According to r2SCAN, CdCuRb2F6 [P4/mmm, #123] has a mean atomic volume of 15.3 Å³ per atom. At the r2SCAN+rVV10 level, GaEu2I [P2_1/m, #11] shows a mean atomic volume of 31.1 Å³ per atom. According to r2SCAN, Pd6Sc2B [P4/mmm, #123] has a mean atomic volume of 15.1 Å³ per atom. At the r2SCAN+rVV10 level, PuHIBr [R3m] shows a mean atomic volume of 25.6 Å³ per atom. At the r2SCAN level, Cs2Sb2OF10 [P2/c] shows a mean atomic volume of 17.9 Å³ per atom. At the r2SCAN level, ZnMgO2 [R-3m, #166] shows a mean atomic volume of 12.1 Å³ per atom. According to r2SCAN+rVV10, Au2K8O3 [C2/m, #12] has a mean atomic volume of 31.1 Å³ per atom. At the r2SCAN level, ReCs2F6 [Fm-3m, #225] shows a mean atomic volume of 20.9 Å³ per atom. According to r2SCAN, Co3Al [Pm-3m] has a mean atomic volume of 11.5 Å³ per atom. According to r2SCAN, Hf4MoC3N2 [R-3m] has a mean atomic volume of 11.7 Å³ per atom. According to r2SCAN, Co3ZrSi2 [C2/m, #12] has a mean atomic volume of 12.8 Å³ per atom. At the r2SCAN level, Ga3Ag3Y [P2_1/m, #11] shows a mean atomic volume of 18.5 Å³ per atom. At the r2SCAN+rVV10 level, AmBr3 [Cmcm, #63] shows a mean atomic volume of 29.5 Å³ per atom. According to r2SCAN, Y2ZrPt9 [P4/mmm] has a mean atomic volume of 16.9 Å³ per atom. At the r2SCAN+rVV10 level, ZnNa2K2As2 [R-3m, #166] shows a mean atomic volume of 31.3 Å³ per atom. According to r2SCAN, WO(P2O7) [Pnma] has a mean atomic volume of 14.1 Å³ per atom. At the r2SCAN+rVV10 level, UBa4S6 [R-3c, #167] shows a mean atomic volume of 29.7 Å³ per atom. According to r2SCAN, EuLaH5 [I4_1md, #109] has a mean atomic volume of 12.4 Å³ per atom. At the r2SCAN level, In2Rh2La [P4/nmm, #129] shows a mean atomic volume of 22.1 Å³ per atom. According to r2SCAN+U, SrMn3O13P3 [P2_1/m, #11] has a mean atomic volume of 12.0 Å³ per atom. At the r2SCAN level, RhV [Cmmm, #65] shows a mean atomic volume of 13.6 Å³ per atom. When RhV (P4/mmm) is measured, the volume is 13.58 Å³/atom (diffraction). According to r2SCAN, TlHg [Pm-3m, #221] has a mean atomic volume of 28.2 Å³ per atom. Experimentally, it has a volume of 25.64 Å³/atom (diffraction). According to r2SCAN, KF4 [P4/mbm, #127] has a mean atomic volume of 16.4 Å³ per atom. At the r2SCAN level, Ti3Ta2B6 [Cmmm] shows a mean atomic volume of 10.2 Å³ per atom. According to r2SCAN, Ni2Pt6Ge [C2/m] has a mean atomic volume of 14.3 Å³ per atom. According to r2SCAN, breithauptite (NiSb) [P6_3/mmc, #194] has a mean atomic volume of 17.1 Å³ per atom. In experiments on NiSb (P63/mmc), the volume is 17.22 Å³/atom (diffraction). At the r2SCAN level, AgAsSe2 [P4mm] shows a mean atomic volume of 22.6 Å³ per atom. In the lab, AgAsSe2 (R-3m) shows a volume of 22.54 Å³/atom (diffraction). According to r2SCAN, Nb2W3Mo2 [R-3m] has a mean atomic volume of 16.3 Å³ per atom. At the r2SCAN level, CoRhZnGa [F-43m] shows a mean atomic volume of 12.8 Å³ per atom. At the r2SCAN level, Ag4Au3Ge [Immm] shows a mean atomic volume of 17.6 Å³ per atom. According to r2SCAN+rVV10, LiCl2 [P-1, #2] has a mean atomic volume of 20.8 Å³ per atom. According to r2SCAN+rVV10, CoNiSe4 [C2/m, #12] has a mean atomic volume of 17.9 Å³ per atom.